Calculations on TaAs$_{2}$ in No. 12 with r2SCAN yield a unit cell dimension a of 9.365 Å, a unit cell dimension b of 3.418 Å and a c lattice constant of 7.798 Å. Experiment gives it a = 9.337, b = 3.385, c = 7.771 Å (monoclinic OsGe2-type, C2/m setting, powder XRD, on the paper's own axes).